Computed values

Task: estimate the DFT-PBE result for Y6PtNi12Au4 in Im-3m.
Answer: largest spin moment on one atom 0.000 μB

Task: estimate the PW91 result for PbCaF4 in R-3m.
Answer: electron effective mass 0.59 electron masses

Task: estimate the DFT-r2SCAN result for AuCu3Sn4 in C2, no. 5 (-1% equibiaxial strain in (001)).
Answer: lattice constant a 10.99 Å, lattice constant b 7.222 Å, lattice constant c 8.471 Å, density 9.177 g/cm³, mean distance to the nearest neighbour 2.589 Å and shortest distance from Au to its first shell of neighbours 2.600 Å

Task: estimate the PW91 result for InCrCN in P4/mmm.
Answer: magnetic moment 0.62 μB per atom

Q: What does DFT-r2SCAN give for CdCoV2O7 in Ima2, no. 46?
A: The magnetic moment is 0.00 μB per atom.

Q: What does vdW-DF-cx give for cubic perovskite BaTiO3?
A: The electron effective mass is 0.56 electron masses.
When BaTiO3 (phase not stated) is measured, the electron mass is 10 m_e (smallest effective mass, slightly oxygen-deficient).

Task: estimate the DFT-PBEsol result for Ca2Ge in Pnma, no. 62 (-1.5% equibiaxial strain in (001)).
Answer: volume 26.5 Å³ per atom
Experiment gives unstrained Ca2Ge (P63mc) a volume of 31.39 Å³/atom (diffraction).

Q: What does SevenNet-0 (machine-learned potential) give for Sr4RuIrO8 in C2/m?
A: The lowest optical phonon at the zone centre (negative if imaginary) is 39.51 cm⁻¹.

Task: estimate the PET-MAD-S 1.6 (machine-learned potential) result for Ta3VO10 in Pm (remark: without LO-TO splitting).
Answer: highest zone-center phonon 983 cm⁻¹

Q: What does DFT-PBEsol give for GdYTe2 in P-6m2 (-1.2% biaxial strain in the (11-20) plane)?
A: The theoretical band gap is 0.00 eV.

Task: estimate the RPBE result for In2NP in P-4m2, no. 115.
Answer: theoretical band gap 0.00 eV

Q: What does MACE-MPA-0 (machine-learned potential) give for CaMnAsBr in Pmm2, no. 25 (remark: not the ground state)?
A: The volume is 25.6 Å³ per atom.

Task: estimate the DFT-PBEsol result for Sn3Sb4 in P6_3/m, no. 176 (remark: doubtful: it includes the strain energy of another functional's geometry).
Answer: formation energy 0.22 eV per atom

Task: estimate the DFT-r2SCAN result for CaCoO3 in Pm-3m, no. 221 (under 12 GPa pressure).
Answer: magnetic moment 0.49 μB per atom

Q: What does DFT-PBE give for Ti2CrCN2 in P3m1?
A: The resistivity times mean free path, ρλ (mean over directions) is 18.34 10⁻¹⁶ Ω m², the resistivity times mean free path, ρλ (in the basal plane) is 17.27 10⁻¹⁶ Ω m² and the resistivity times mean free path, ρλ (along c) is 20.93 10⁻¹⁶ Ω m².

Task: estimate the DFT-r2SCAN result for GaAlAsBi in I212121.
Answer: density 5.848 g/cm³, mean distance to the nearest neighbour 2.542 Å, lattice constant a 6.017 Å, lattice constant b 6.023 Å, lattice constant c 11.93 Å and mean distance from the Bi site to its 4 nearest neighbours 2.726 Å

Task: estimate the DFT-PBE result for CuCr4AlTe8 in F-43m, no. 216 (uniaxial strain ∥ [110]: +2.4%, transverse dimensions constant).
Answer: largest spin moment on one atom 3.005 μB, energy relative to the unstrained cell 3.825 meV/atom and uniaxial stress, positive in tension 1.922 GPa

Q: What does DFT-PBE give for KCuH3 in Pm-3m?
A: The theoretical band gap is 0.00 eV.

Task: estimate the DFT-r2SCAN result for Sn2Si4CGe5 in Cm (at 6 GPa).
Answer: volume 20.1 Å³ per atom

Task: estimate the DFT-r2SCAN result for SiO2 in Cmcm (-0.5% biaxial strain in the (100) plane).
Answer: electron effective mass 0.63 electron masses
In experiments on SiO2 (amorphous), the electron mass is 0.5 m_e (film, tunnelling effective mass, thermally grown thin oxide, Fowler-Nordheim tunnelling).

Task: estimate the DFT-PBEsol result for AgCuIn2 in Pmmm.
Answer: lowest optical phonon at the zone centre (negative if imaginary) 63.38 cm⁻¹

Task: estimate the DFT-r2SCAN result for SrPbSn2O6 in P4/mmm.
Answer: volume 13.5 Å³ per atom

Task: estimate the PBE+D3(BJ) result for ZnO.
Answer: shear modulus (Hill average) 39.42 GPa, Young's modulus (Hill average) 107.7 GPa, elastic constant C11 188.3 GPa, elastic constant C12 114.7 GPa and elastic constant C13 94.14 GPa
As measured, it has a shear modulus of 46.3 GPa (zincite, 298 K, isotropic average, constant electric field), a Young's modulus of 120 GPa (303 K), a C11 of 210 GPa (single crystal), a C12 of 117.7 GPa (300 K) and a C13 of 104 GPa (zincite, single crystal, 298 K).

Task: estimate the PET-OMat-S (machine-learned potential) result for Zr2VRu3Si3 in Amm2, no. 38 (-1.5% [100] uniaxial strain).
Answer: volume 15.2 Å³ per atom